* YGe2TaO8 (I-4m2), S substituting for O (site 1 of 2), 12.5% S: DSH theoretical maximum gap around the Fermi energy 4.412 eV, theoretical E_LUMO − E_HOMO 4.412 eV
* HfO8Ti3 (Immm), substitutional S on the O site (SO) (site 2 of 3), 1 in 32: CAM-B3LYP theoretical maximum gap around the Fermi energy 5.510 eV, theoretical E_LUMO − E_HOMO 5.510 eV
* Ba2O9V3 (P2_1): LC-ωPBE (remark: doubtful) theoretical maximum gap around the Fermi energy 8.709 eV
* AgF8GaNi2 (Cmmm), neutral Ni vacancy defect (VNi), 24-atom cell: HSE06 theoretical maximum gap around the Fermi energy 2.483 eV, theoretical E_LUMO − E_HOMO 1.659 eV, net magnetic moment of the simulation cell (spin only) 4 Bohr magnetons, maximum site-projected spin moment 1.812 Bohr magnetons
* orthorhombic O3VY: r2SCANh theoretical maximum gap around the Fermi energy 1.670 eV, theoretical E_LUMO − E_HOMO 1.670 eV, maximum site-projected spin moment 1.634 Bohr magnetons [observed: band gap = 1.7 eV (perovskite, single crystal, RIXS at O K edge), ordered moment = 1.72 μB (low-temperature perovskite phase (below 75 K), single crystal, for V, neutron diffraction magnetic refinement)]
* Cs2CaCd2O4 (C2/m), Se substituting for O (6-fold site), 1 in 12: DD-PBE0 theoretical maximum gap around the Fermi energy 3.250 eV, theoretical E_LUMO − E_HOMO 3.250 eV
* BaZrWN4 (P21/m), neutral W-on-Zr antisite, 28-atom cell: DD-RSH-CAM (remark: doubtful) theoretical maximum gap around the Fermi energy 1.615 eV
* corundum-type In2O3 (R-3c): HSE06 theoretical maximum gap around the Fermi energy 2.700 eV, theoretical E_LUMO − E_HOMO 2.700 eV [observed: optical gap = 3.7 eV (corundum (α))]
* SnGeSi2O8 (P-4), H substituting for O (next to 1 Si), 1 in 16: HSE06 theoretical maximum gap around the Fermi energy 2.180 eV, theoretical E_LUMO − E_HOMO 1.879 eV, net magnetic moment of the simulation cell (spin only) 1 Bohr magnetons, maximum site-projected spin moment 0.378 Bohr magnetons
* GeO4Ti (P2/c), substitutional Sb on the Ti site (SbTi), 1 in 4: HSE06 theoretical maximum gap around the Fermi energy 3.911 eV, theoretical E_LUMO − E_HOMO 0.000 eV
* Ba3HfO9Ti2 (P-3m1): CAM-B3LYP theoretical maximum gap around the Fermi energy 6.796 eV, theoretical E_LUMO − E_HOMO 6.796 eV
* AgAuS4 (P2/c): r2SCANh theoretical maximum gap around the Fermi energy 1.066 eV, theoretical E_LUMO − E_HOMO 1.066 eV
* Ga2In3P4Sb (P1), neutral Ga antisite on the Sb site (GaSb), 40-atom cell: r2SCAN+rVV10 theoretical maximum gap around the Fermi energy 0.227 eV
* fergusonite-type yttrium orthovanadate, substitutional Ta on the Y site (Ta_Y), 1 in 4: HSE06 (remark: doubtful) theoretical maximum gap around the Fermi energy 2.089 eV [observed: undoped YVO4 (I41/amd): band gap = 3.7 eV (host lattice of activated phosphor)]
* CuGeLa3S7 (P6_3), substitutional Ag on the Cu site (AgCu), 1 in 4: PBEsol0 theoretical maximum gap around the Fermi energy 3.323 eV, theoretical E_LUMO − E_HOMO 3.323 eV [observed: undoped CuGeLa3S7 (hexagonal, P63): band gap = 2.57 eV (approximate)]
* CdPb4S5 (I4), substitutional Ga on the Cd site (GaCd), 1 in 4: SCAN+rVV10 theoretical maximum gap around the Fermi energy 1.195 eV, theoretical E_LUMO − E_HOMO 0.000 eV